Simulation summary

At the MACE-MPA-0 (machine-learned potential) level, YGaN2 in R-3m (remark: without LO-TO splitting) shows a top zone-centre optical mode of 541 cm-1.
According to GFN1-xTB (tight binding), BN in Fmm2 (+1.2% uniaxial strain parallel to [100]) (remark: without LO-TO splitting) has a top zone-centre optical mode of 1239 cm-1. Experiment gives unstrained BN (hexagonal, P63/mmc) a highest zone-centre phonon of 1370 cm⁻¹ (Lorentz oscillator parameters from literature infrared data).
At the r2SCAN meta-GGA level, ZrN in P63/mmc (remark: without LO-TO splitting) shows a top zone-centre optical mode of 622 cm-1.
According to GGA-PBE, CeOCl in P4/nmm (remark: without LO-TO splitting) has a top zone-centre optical mode of 402 cm-1.
According to SevenNet-l3i5 (machine-learned potential), TiNbGa2 in Pmmm (-2.25% biaxial strain in the (001) plane, other dimensions held) (remark: without LO-TO splitting) has a top zone-centre optical mode of 293 cm-1.
At the MACE-MPA-0 (machine-learned potential) level, TaC in Fm-3m (at the lattice parameters of VC) (remark: without LO-TO splitting) shows a top zone-centre optical mode of 744 cm-1.
At the GGA-PBE level, MgZnZr4O10 in Amm2 (remark: without LO-TO splitting) shows a top zone-centre optical mode of 690 cm-1.
At the GGA-PBEsol level, ordered Cd0.5Zn0.5Se in P3m1 (4 GPa) (remark: without LO-TO splitting) shows a top zone-centre optical mode of 231 cm-1.
According to GGA-PBEsol, Li4AuCuSb2 in R3m (under biaxial strain of +3% in the (0001) plane, other dimensions fixed) (remark: without LO-TO splitting) has a top zone-centre optical mode of 379 cm-1.
At the r2SCAN meta-GGA level, RuCoAl2 in P4/mmm ((001) in-plane biaxial strain of -2.4%) (remark: without LO-TO splitting) shows a top zone-centre optical mode of 395 cm-1.
According to GGA-PBEsol, Ba2CaTi3O9 in P-3m1 (remark: without LO-TO splitting) has a top zone-centre optical mode of 788 cm-1.
At the MACE-MPA-0 (machine-learned potential) level, SrSi2 in I4/mmm (remark: without LO-TO splitting) shows a top zone-centre optical mode of 492 cm-1.
According to GGA-PBE, β-Y2Si2O7 in C2/m (remark: without LO-TO splitting) has a top zone-centre optical mode of 1040 cm-1.
At the PET-OMat-S (machine-learned potential) level, Co4FePt3 in I4/mmm (remark: without LO-TO splitting) shows a top zone-centre optical mode of 242 cm-1.
According to MACE-MPA-0 (machine-learned potential), Hg8Se2Te3S3 in Pm (remark: without LO-TO splitting) has a top zone-centre optical mode of 224 cm-1.
According to PET-OMat-S (machine-learned potential), KHfAsCl2 in P-6m2 (remark: without LO-TO splitting) has a top zone-centre optical mode of 269 cm-1.